Simulation summary

compound; space group; case; theory; remark; result; experimental value
rutile niobium dioxide; -; -; r2SCAN; -; E_f -2.74 eV per atom; formation enthalpy = -797 kJ/mol (rutile type)
UMg3Ni8; R3m; treated as non-magnetic; r2SCAN; -; E_f -0.19 eV per atom; -
CaMoO3; Pnma; -; r2SCAN+U; -; "spin-spiral stabilization energy relative to the most stable collinear configuration 0.0 meV per magnetic atom; share of the cost of twisting the spins removed by exchange frustration 5 %; deviation from collinearity of the nearest mutually rotated spins in the spin spiral 0.00 °; magnitude of the spin-spiral wave vector q 0 ° per nm"; -
Cd4TeSe3; Pmm2; -; r2SCAN+rVV10; -; total magnetic moment per atom 0.00 Bohr magnetons per atom; -
(11-1)-oriented Fe3Ir4 surface; C2/m; -; r2SCAN; -; surface energy per unit area 2.63 J/m^2; -
Sr4FeIrO8; Cmmm; (010) surface; r2SCAN; -; VBM depth below vacuum 2.96 eV; -
iron(II) titanate; P-1; -; r2SCAN+U; not an altermagnet; "current spin polarization along the optimal direction 0.00 %; maximum altermagnetic spin splitting 0.00 eV; mean altermagnetic band splitting 0.000 eV"; -
HgZn3Te4; I-42m; -; G₀W₀@HSE06; -; "minimum direct G0W0 band gap (HSE06 starting point) 1.89 eV; excess of the smallest direct quasiparticle bandgap over the fundamental one in one-shot GW from HSE06 0.00 eV"; -
KCu4Se3; P4/mmm; -; r2SCAN; -; volume per atom 19.5 Å³/atom; -
cadmium stannate; Pbam; -; r2SCAN; -; volume per atom 12.7 Å³/atom; volume = 12.51 Å³/atom (diffraction)
Fe5Ni7; P4/mmm; -; derived from the RPA on the volume (on r2SCAN's orbitals); -; density calculated in the random-phase approximation 8.38 g/cm^3; -
BaAg2SiTe4; I222; -; r2SCAN+rVV10; -; "ρ 5.88 g/cm^3; energy above the convex hull of competing phases 13 meV atom⁻¹; atomization energy per atom 3.54 eV per atom"; -
CuMgInTe3; Cm; -; r2SCAN; -; total magnetic moment per atom 0.00 Bohr magnetons per atom; -
Mg2TeO5; Cmcm; -; r2SCAN; -; calculated band gap E_g 3.03 eV; -
Ca5Al2; Ibam; (021) surface; r2SCAN; -; surface energy per unit area 0.61 J/m^2; -
1:2 ordered perovskite barium calcium tantalate; -; -; r2SCAN; -; volume per atom 14.7 Å³/atom; -
Ti5S4; I4/m; -; r2SCAN; -; bulk modulus B 102 GPa; -
Al2SbP; I-42d; -; derived from diffusion Monte Carlo on cohesion (with LDA's fixed nodes) and from the RPA on formation and cohesion (on r2SCAN's orbitals); -; cohesive-energy deficit in the random-phase approximation (RPA) 0.08 eV per atom; -
Si7C; P-43m; -; r2SCAN; -; "ρ 2.50 g/cm^3; energy above the convex hull of competing phases 261 meV atom⁻¹; atomization energy per atom 4.85 eV per atom; DOS at E_F 0.02 per eV per atom"; -
AlVO3; R-3; -; r2SCAN+DMFT on the frontier bands at 600 K; -; single-axis instantaneous local moment (frontier-band DMFT) 1.99 μ_B; -
Rb2Th2Te5; Cmce; -; r2SCAN+rVV10; -; bulk modulus B 32 GPa; -
Sr3(AsO4)2; R-3m; -; r2SCAN; -; "G 44 GPa; E 115 GPa"; -
erbium monosilicide; Cmcm; -; r2SCAN; -; E_f -0.90 eV per atom; -
(110)-oriented Sc5Te4 surface; I4/m; -; r2SCAN; -; surface energy per unit area 0.36 J/m^2; -
AlGeS; R-3m; -; AFQMC on cohesion (with the RPA's size correction); -; "AFQMC cohesive energy 4.24 eV per atom; relative correlation contribution to the cohesive energy 37.4 %"; -
SrAlIO6; P-31c; -; r2SCAN; -; volume per atom 13.2 Å³/atom; -
La2Mo2O7; Pnnm; -; r2SCAN+U; -; "G 68 GPa; E 174 GPa"; -
Li2MgH4; Pbam; -; r2SCAN; the crystal is unstable; H2 release energy 0.66 eV per molecule; -
(100)-oriented BaAg2O2 surface; I41/amd; -; r2SCAN; may be polar; surface energy per unit area 0.74 J/m^2; -
InAlSeS2; Cmc21; -; HSE06, with r2SCAN's spin-orbit correction; -; calculated absorber band gap in the cell 2.65 eV; -
SmVO3; Pnma; -; r2SCAN+U; -; ρ 7.12 g/cm^3; density = 7.03 g/cm³ (perovskite, from unit-cell volume)
Fe7Ti5O18; P1; -; r2SCAN+U; -; calculated band gap E_g 0.92 eV; -